Experimentally, InN (P63mc) has a C44 of 55 GPa (film, grazing-incidence inelastic x-ray scattering).
Q: What does GGA-PBEsol give for wurtzite InN (P63mc) (+4.5% biaxial strain in the (0001) plane)?
A: The elastic tensor component C44 is 54.99 GPa, the strain energy is 43.51 meV/atom, the mean in-plane stress σ_∥ (positive = tensile) is 9.648 GPa, the isotropic Poisson ratio (VRH) is 0.281, the isotropic aggregate V_P is 5.097 km/s and the aggregate shear-wave velocity V_S is 2.814 km/s.

Q: What does PET-OMAD-S (machine-learned potential) give for CuAu-ordered Ga2PAs (P-4m2)?
A: The elastic tensor component C44 is 53.20 GPa, the isotropic Poisson ratio (VRH) is 0.261, the empirically estimated Vickers hardness is 6.121 GPa, the isotropic aggregate V_P is 5.130 km/s, the aggregate shear-wave velocity V_S is 2.916 km/s and the elastic-constant Debye temperature T_D is 347.8 K.

Q: What does GGA-PBEsol give for cubic AlIrWTi (F4̄3m, no. 216)?
A: The elastic tensor component C44 is 114.7 GPa, the unscreened plasma energy averaged over polarisation directions is 4.924 eV, the direction-averaged ρλ is 7.796 10⁻¹⁶ Ω m², the isotropic Poisson ratio (VRH) is 0.333, the isotropic aggregate V_P is 5.130 km/s and the aggregate shear-wave velocity V_S is 2.566 km/s.

Q: What does PET-MAD-S 1.6 (machine-learned potential) give for AlWRuC (P-6m2)?
A: The elastic tensor component C44 is 69.74 GPa, the isotropic Poisson ratio (VRH) is 0.313, the isotropic aggregate V_P is 5.887 km/s, the aggregate shear-wave velocity V_S is 3.072 km/s and the elastic-constant Debye temperature T_D is 444.5 K.

Task: estimate the PET-OMAD-S (machine-learned potential) result for tetragonal Al₅NbTaTi (P4/mmm, no. 123).
Answer: elastic tensor component C44 89.10 GPa and isotropic Poisson ratio (VRH) 0.255

Task: estimate the PET-OMat-S (machine-learned potential) result for Cu2RhAg (P3m1).
Answer: elastic tensor component C44 36.52 GPa, isotropic Poisson ratio (VRH) 0.347, isotropic aggregate V_P 4.583 km/s, aggregate shear-wave velocity V_S 2.219 km/s and elastic-constant Debye temperature T_D 308.2 K

Measurements on Mg3Sb2 (P-3m1) find a longitudinal speed of sound of 3.79 km/s, a transverse speed of sound of 1.98 km/s and a Debye temperature of 241 K (single crystal, calorimetric, T^3 term of low-temperature heat capacity).
Task: estimate the GGA-PBEsol result for trigonal trimagnesium diantimonide.
Answer: elastic tensor component C44 17.44 GPa, isotropic Poisson ratio (VRH) 0.314, isotropic aggregate V_P 4.178 km/s, aggregate shear-wave velocity V_S 2.175 km/s and elastic-constant Debye temperature T_D 245.2 K

Task: estimate the LDA result for cubic NiW₃ (Pm3̄m, no. 221).
Answer: elastic tensor component C44 167.2 GPa, isotropic Poisson ratio (VRH) 0.364, isotropic aggregate V_P 4.893 km/s, aggregate shear-wave velocity V_S 2.265 km/s and elastic-constant Debye temperature T_D 314.9 K

Task: estimate the PET-OMAD-S (machine-learned potential) result for In3NAs2 (I-4m2).
Answer: elastic tensor component C44 35.11 GPa, isotropic Poisson ratio (VRH) 0.323, empirically estimated Vickers hardness 4.321 GPa, isotropic aggregate V_P 4.262 km/s, aggregate shear-wave velocity V_S 2.178 km/s and elastic-constant Debye temperature T_D 254.3 K

Q: What does PET-MAD-S 1.6 (machine-learned potential) give for ScInN2 (P3m1)?
A: The elastic tensor component C44 is 53.81 GPa, the isotropic Poisson ratio (VRH) is 0.340, the isotropic aggregate V_P is 6.122 km/s, the aggregate shear-wave velocity V_S is 3.013 km/s and the elastic-constant Debye temperature T_D is 408.7 K.

Q: What does MACE-MPA-0 (machine-learned potential) give for CuRhAl2 (P4/mmm)?
A: The elastic tensor component C44 is 100.6 GPa, the isotropic Poisson ratio (VRH) is 0.339, the isotropic aggregate V_P is 6.081 km/s, the aggregate shear-wave velocity V_S is 3.002 km/s and the elastic-constant Debye temperature T_D is 423.1 K.

Task: estimate the GGA-PBEsol result for cubic GaNi₂Ti (Fm3̄m, no. 225) (same cell size and shape as TiNi₂Sn).
Answer: elastic tensor component C44 44.86 GPa, maximum local spin moment 0.000 μ_B, isotropic Poisson ratio (VRH) 0.367, isotropic aggregate V_P 4.541 km/s, aggregate shear-wave velocity V_S 2.083 km/s and elastic-constant Debye temperature T_D 291.6 K

Experimentally, Mo (Im-3m) has a C44 of 110 GPa (bcc), a Poisson's ratio of 0.31 (bcc, 298 K), a longitudinal speed of sound of 6190 m/s, or 6.19 km/s (bcc, 293.15 K), a transverse speed of sound of 3.4 km/s (293 K) and a Debye temperature of 474 K (from the elastic constants, on a single crystal).
Task: estimate the GGA-PBEsol result for bcc molybdenum.
Answer: elastic tensor component C44 107.9 GPa, isotropic Poisson ratio (VRH) 0.304, isotropic aggregate V_P 6.585 km/s, aggregate shear-wave velocity V_S 3.497 km/s and elastic-constant Debye temperature T_D 468.1 K

Task: estimate the PET-OMAD-S (machine-learned potential) result for TaHfN (P4/nmm).
Answer: elastic tensor component C44 54.92 GPa, isotropic Poisson ratio (VRH) 0.325, isotropic aggregate V_P 4.342 km/s, aggregate shear-wave velocity V_S 2.210 km/s and elastic-constant Debye temperature T_D 304.9 K

Task: estimate the GGA-PBEsol result for Mo3Ni (Pm-3m).
Answer: elastic tensor component C44 148.8 GPa, unscreened plasma energy averaged over polarisation directions 7.636 eV, direction-averaged ρλ 5.902 10⁻¹⁶ Ω m², isotropic Poisson ratio (VRH) 0.351, isotropic aggregate V_P 6.080 km/s and aggregate shear-wave velocity V_S 2.910 km/s

Q: What does LDA give for rock-salt MgSe (Fm-3m)?
A: The elastic tensor component C44 is 45.52 GPa, the isotropic Poisson ratio (VRH) is 0.222, the isotropic aggregate V_P is 5.505 km/s, the aggregate shear-wave velocity V_S is 3.290 km/s and the elastic-constant Debye temperature T_D is 402.0 K.

Q: What does PET-OMAD-S (machine-learned potential) give for rhombohedral nickel subselenide (R32, no. 155)?
A: The elastic tensor component C44 is 48.19 GPa, the isotropic Poisson ratio (VRH) is 0.311, the isotropic aggregate V_P is 4.974 km/s, the aggregate shear-wave velocity V_S is 2.604 km/s and the elastic-constant Debye temperature T_D is 355.7 K.

Task: estimate the PET-OMat-S (machine-learned potential) result for trigonal MoSi₂C₃ (P3m1, no. 156).
Answer: elastic tensor component C44 84.35 GPa, isotropic Poisson ratio (VRH) 0.285, isotropic aggregate V_P 8.583 km/s, aggregate shear-wave velocity V_S 4.704 km/s and elastic-constant Debye temperature T_D 697.1 K

Task: estimate the SevenNet-0 (machine-learned potential) result for hexagonal V₂TiCN₂ (P6̄m2, no. 187).
Answer: elastic tensor component C44 4.11 GPa, isotropic Poisson ratio (VRH) 0.421, isotropic aggregate V_P 7.574 km/s, aggregate shear-wave velocity V_S 2.792 km/s and elastic-constant Debye temperature T_D 446.2 K

Q: What does MACE-MPA-0 (machine-learned potential) give for tetragonal Al₂RhMo (P4/mmm, no. 123)?
A: The elastic tensor component C44 is 99.51 GPa, the isotropic Poisson ratio (VRH) is 0.287, the isotropic aggregate V_P is 5.866 km/s, the aggregate shear-wave velocity V_S is 3.204 km/s and the elastic-constant Debye temperature T_D is 441.2 K.

In the lab, TiN (Fm-3m) shows a C44 of 163 GPa (cubic), a Poisson's ratio of 0.22 (ceramic), a longitudinal speed of sound of 9.4 km/s (Brillouin scattering), a transverse speed of sound of 5.72 km/s (Brillouin scattering) and a Debye temperature of 636 K (B1, calorimetric, computed per mole of metal atoms, not per mole of all atoms, low-temperature specific heat).
Task: estimate the optB88-vdW result for delta-titanium(III) nitride.
Answer: elastic tensor component C44 164.0 GPa, isotropic Poisson ratio (VRH) 0.228, isotropic aggregate V_P 9.937 km/s, aggregate shear-wave velocity V_S 5.901 km/s and elastic-constant Debye temperature T_D 915.3 K

Task: estimate the GGA-PBEsol result for cubic NiSc (Pm3̄m, no. 221) (12 GPa).
Answer: elastic tensor component C44 66.63 GPa, isotropic Poisson ratio (VRH) 0.338, isotropic aggregate V_P 6.323 km/s, aggregate shear-wave velocity V_S 3.131 km/s and elastic-constant Debye temperature T_D 433.9 K

Task: estimate the GGA-PBEsol result for rhombohedral thallium bismuth disulfide (R3̄m, no. 166) (4 GPa).
Answer: elastic tensor component C44 47.69 GPa, isotropic Poisson ratio (VRH) 0.309, isotropic aggregate V_P 3.576 km/s, aggregate shear-wave velocity V_S 1.880 km/s and elastic-constant Debye temperature T_D 216.1 K

Task: estimate the PET-OMAD-S (machine-learned potential) result for matlockite-type SrFI.
Answer: elastic tensor component C44 10.83 GPa, isotropic Poisson ratio (VRH) 0.229, isotropic aggregate V_P 2.869 km/s, aggregate shear-wave velocity V_S 1.702 km/s and elastic-constant Debye temperature T_D 188.8 K